When Co4GeSi3 (space group R3) (+1.5% biaxial strain in the (0001) plane) is calculated with r2SCAN meta-GGA, the strain normal to the (0001) plane is -1.065 %.
When ordered AlAs0.5Sb0.5 (space group P3m1) is calculated with PBE+D4, the bulk modulus is 61 GPa.
When SrHfCO (space group R3m) (-2.4% biaxial strain in the (0001) plane) is calculated with DFT (PBE), the strain normal to the (0001) plane is 1.096 %.
When Nb2S5 (space group P2/m) (at a pressure of 3 GPa) is calculated with PET-MAD-S 1.6 (machine-learned potential), the volume is 24.2 Å³/atom.
We ran DFT-LDA on ZrHf2Nb2N5 (space group R3m) (keeping the ZrTi2Nb2N5 lattice) and found that its calculated band gap is 0.00 eV.
When GaAl5PSb4As (space group Pm) (-0.75% biaxial strain parallel to (100)) is calculated with PET-OMat-S (machine-learned potential), the energy relative to the unstrained cell is 1.067 meV/atom and the mean in-plane stress, positive in tension is -0.847 GPa.
When ordered Sc0.5Ga0.5N (space group Pna21) is calculated with B3LYP, the calculated smallest direct gap is 4.967 eV.
When PbF2 (space group Fm-3m) (+2.4% biaxial strain parallel to (001)) is calculated with SCAN, the calculated smallest direct gap is 4.902 eV. Experimentally, unstrained PbF2 (CaF2 type, Fm-3m) has a band gap of 5.0 eV (approximate).
We ran DFT (PBE) on zinc blende ZnS and found that its shear modulus (Hill average) is 32.70 GPa, its Young's modulus (Hill average) is 84.84 GPa, its elastic constant C11 is 96.82 GPa, its elastic constant C12 is 56.17 GPa and its elastic constant C44 is 44.98 GPa. Experiment gives ZnS (F-43m) a shear modulus of 33 GPa (cubic, polycrystal, 293 K, isotropic average from single-crystal data), a Young's modulus of 75 GPa (zincblende), a C11 of 104 GPa (cubic, single crystal), a C12 of 62.7 GPa (zinc blende) and a C44 of 43.6 GPa (cubic, single crystal).
When an atomically thin sheet of ZrS2 (keeping the TaS2 lattice) is calculated with DFT (PBE) (remark: without LO-TO splitting), the highest zone-center phonon frequency is 387 cm-1.
When ScBiAl2O6 (space group P-3m1) is calculated with r2SCAN meta-GGA, the hole mass (harmonic mean over directions) is 1.332 m_e.
We ran PBE+D3(BJ) on Mo2PS2 (space group R-3m) and found that its density of states within about 0.2 eV of the Fermi level is 0.642 states/eV per atom.
When an atomically thin sheet of ordered W0.5Mo0.5Se2 (in-plane strain: +3%, biaxial) is calculated with RPBE, the electron affinity is 3.89 eV.
We ran DFT (PBEsol) on SiO2 (space group I4/mmm) (at a pressure of 3 GPa) and found that its lattice constant a is 8.894 Å, its lattice constant c is 5.236 Å, its density is 1.927 g/cm³, its mean distance to the nearest neighbour is 1.600 Å, its shortest distance from O to its first shell of neighbours is 1.597 Å and its longest distance from O to its first shell of neighbours is 1.605 Å. Measurements on SiO2 (amorphous, silica glass) at ambient pressure find a density of 2.21 g/cm³.
When an atomically thin sheet of HfS2 (keeping the HfSe2 lattice) is calculated with rVV10, the ionization energy is 6.78 eV.
We ran TPSS on MnPtGa (space group P63/mmc) (-2.4% biaxial strain in the (0001) plane) and found that its density of states within about 0.2 eV of the Fermi level is 0.549 states/eV per atom, its spin polarisation near the Fermi level is -36.48 % and its largest spin moment on one atom is 3.213 μB.
We ran HSE06+D3(BJ)-ATM on Ba2ScTaO6 (space group P4/mmm) (-2.4% biaxial strain in the (001) plane) and found that its calculated band gap is 2.39 eV. Experiment gives unstrained Ba2ScTaO6 (Fm-3m) a band gap of 4.66 eV (powder, diffuse reflectance).
When ordered Sn0.25Ge0.75Se (space group Pm) (-1% strain applied along the [100] axis) is calculated with DFT-LDA, the mean electron effective mass is 0.17 m_e.
We ran DFT-LDA on InScO3 (space group P3m1) (remark: doubtful) and found that its hole mass (harmonic mean over directions) is 1.230 m_e.
When Ga3PSb2 (space group Imm2) is calculated with DFT (PBEsol), the density is 5.268 g/cm³, the mean distance to the nearest neighbour is 2.456 Å, the lattice constant a is 4.159 Å, the lattice constant b is 12.47 Å, the lattice constant c is 5.878 Å and the mean distance from the Sb site to its 4 nearest neighbours is 2.628 Å.
We ran rVV10 on Ge2SSe (space group Pmn21) and found that its bulk modulus is 29 GPa.
When ordered Cs0.5Rb0.5Os2O6 (space group I-4m2) is calculated with MACE-MPA-0 (machine-learned potential) (remark: doubtful), the lowest optical phonon at the zone centre (negative if imaginary) is 33.85 cm⁻¹.
We ran optB88-vdW on Hf3NbO8 (space group Pmm2) (remark: doubtful) and found that its density of states within about 0.4 eV of the Fermi level is 0.302 states/eV per atom.
We ran HSEsol on ScNbN2O (space group Cmmm) (+1% uniaxial strain along [010]) and found that its calculated band gap is 2.18 eV.